At the GFN1-xTB (tight binding) level, ordered Ge0.25Si0.75 (C2/m) shows a lowest zone-centre optic mode frequency (negative when imaginary) of 78.16 cm⁻¹.
According to r²SCAN, SeZn (R3m) (using the ZnS cell parameters) (remark: without LO-TO splitting) has a highest-frequency Γ mode without LO–TO splitting of 291 cm⁻¹. In experiments on unstrained SeZn (zincblende, F-43m), the highest zone-centre phonon is 207 cm⁻¹ (Raman scattering).